Simulation summary

IrMn2Ge [P4/mmm, #123] was studied in DFT-r2SCAN, where its maximum sphere-projected spin moment equals 3.69 μB and its stabilization energy of the best altermagnetic state over the best competing magnetic state equals -110 meV per magnetic atom.
Within r²SCAN+rVV10, UPaLiSe4 [Imma, #74] is found to have a maximum sphere-projected spin moment of 2.57 μB.
Within DFT-r2SCAN, Mn4WSc [F-43m, #216] is found to have a maximum sphere-projected spin moment of 3.05 μB and a stabilization energy of the best altermagnetic state over the best competing magnetic state of -26 meV per magnetic atom.
Within r²SCAN+U, Cu2Ba3O4F2 [I4/mmm, #139] is found to have a maximum sphere-projected spin moment of 0.55 μB.
Na6MnSe4 [P63mc] was studied in r²SCAN+rVV10, where its maximum sphere-projected spin moment equals 4.21 μB and its stabilization energy of the best altermagnetic state over the best competing magnetic state equals -0.9 meV per magnetic atom.
FeNaCs2H6 [P-3m1, #164] was studied in DFT-r2SCAN, where its maximum sphere-projected spin moment equals 0.89 μB.
Within r²SCAN+U, KMn6P7O24 [P21/m, #11] is found to have a maximum sphere-projected spin moment of 4.27 μB and a stabilization energy of the best altermagnetic state over the best competing magnetic state of -2.0 meV per magnetic atom.
Co2La5Sb [I4/mcm, #140] was studied in DFT-r2SCAN, where its maximum sphere-projected spin moment equals 1.21 μB and its stabilization energy of the best altermagnetic state over the best competing magnetic state equals -37 meV per magnetic atom.
RhFe2Se4 [C2/m, #12] was studied in r²SCAN+rVV10, where its maximum sphere-projected spin moment equals 2.98 μB.
Sc6O [Pnma, #62] was studied in DFT-r2SCAN, where its maximum sphere-projected spin moment equals 0.25 μB and its stabilization energy of the best altermagnetic state over the best competing magnetic state equals -17 meV per magnetic atom.
SnCuGd [P63mc, #186] was studied in DFT-r2SCAN, where its maximum sphere-projected spin moment equals 7.11 μB and its stabilization energy of the best altermagnetic state over the best competing magnetic state equals -17 meV per magnetic atom. In the lab, it shows an ordered moment of 6 μB (polycrystal, for Gd, 4 K, neutron powder diffraction).
Within r²SCAN+U, CeTiV2O6 [P1] is found to have a maximum sphere-projected spin moment of 2.08 μB.
Cu5Na8O10 [Cm, #8] was studied in DFT-r2SCAN, where its maximum sphere-projected spin moment equals 0.60 μB.
Within DFT-r2SCAN, Al2FeTi6 [P-62m, #189] is found to have a maximum sphere-projected spin moment of 0.50 μB.
K2AgC2O6 [C2/m, #12] was studied in DFT-r2SCAN, where its maximum sphere-projected spin moment equals 0.25 μB.
Within r²SCAN+U, ZnCoO5P [P-1, #2] is found to have a maximum sphere-projected spin moment of 2.88 μB.